We ran DFT-HSE06 on ZrAuZn2 in Fm-3m and found that its cell volume per atom is 17 Å³/atom.
We ran SOGGA on Zr$_2$TaN$_3$ in Immm, orthorhombic and found that its cell volume per atom is 11 Å³/atom.
When beryllium oxide in P4$_2$/mnm, tetragonal is calculated with PET-OMat-S+D3(BJ) (machine-learned potential), the cell volume per atom is 7 Å³/atom. When it is measured, the volume is 6.97 Å³/atom (diffraction).
We ran DFT-PBEsol on Ca3Nb2O8 in C2/m and found that its cell volume per atom is 14 Å³/atom.
We ran PET-OMat-S (machine-learned potential) on MgHgZn2Se4 in P3m1 and found that its cell volume per atom is 26 Å³/atom.
We ran DFT-HSE06 on Pd3Au3Cu3InSn2 in P-1 and found that its cell volume per atom is 16 Å³/atom.
When Ta2Nb4MoW5 in Cm is calculated with SevenNet-l3i5 (machine-learned potential), the cell volume per atom is 17 Å³/atom.
When GaAlO$_3$ in P2$_1$/m, monoclinic is calculated with DFT-r2SCAN, the cell volume per atom is 11 Å³/atom.